At the PBEsol+D3 level, monoclinic selenium(IV) oxide in No. 4 (remark: doubtful: it relaxed to a cell whose proportions differ from the given one's by over 8%) shows a V/N of 14.5 Å³ per atom. As measured, SeO2 (P42/mbc) has a volume of 14.65 Å³/atom (173 K, diffraction). At the AM05 level, body-centered cubic molybdenum shows a V/N of 15.3 Å³ per atom. As measured, it has a volume of 15.57 Å³/atom (diffraction). According to vdW-DF3-opt1, tetragonal HgZn3Te4 in No. 121 has a V/N of 29.4 Å³ per atom. At the r2SCAN meta-GGA level, orthorhombic Ru4Co2PtNi in No. 38 shows a V/N of 12.8 Å³ per atom. At the DFT (PBEsol) level, rhombohedral Co3Ni in No. 166 shows a V/N of 10.4 Å³ per atom. At the SevenNet-l3i5 (machine-learned potential) level, RuCo4NiGa2 in R-3m shows a V/N of 11.8 Å³ per atom. According to r²SCAN-L, Zr6FeBi2 in P-62m has a V/N of 22.2 Å³ per atom. According to DFT (PBEsol), hexagonal Mg2NiAl in No. 194 (-0.75% uniaxial strain along [1-100]) has a V/N of 16.4 Å³ per atom. At the rVV10 level, triclinic C12H12Br4CuN2 in No. 2 shows a V/N of 12.2 Å³ per atom. When C12H12Br4CuN2 (P-1) is measured, the volume is 12.62 Å³/atom (120 K, diffraction). At the WC level, tetragonal Pd5SnP in No. 123 shows a V/N of 15.4 Å³ per atom. According to DFT (PBEsol), tetragonal Sc2Pb in No. 129 has a V/N of 23.7 Å³ per atom. At the r2SCAN meta-GGA level, monoclinic La6As3PSe2 in No. 12 shows a V/N of 29.0 Å³ per atom. According to r²SCAN+D3(BJ), hexagonal WRe2S4Se2 in No. 187 has a V/N of 19.7 Å³ per atom. According to r2SCAN meta-GGA, tetragonal WAl8 in No. 139 has a V/N of 15.6 Å³ per atom. According to r²SCAN-L, orthorhombic AlB3N2P2 in No. 25 has a V/N of 11.8 Å³ per atom. According to r²SCAN+D4, tetragonal Na5PO4Te in No. 129 has a V/N of 18.7 Å³ per atom.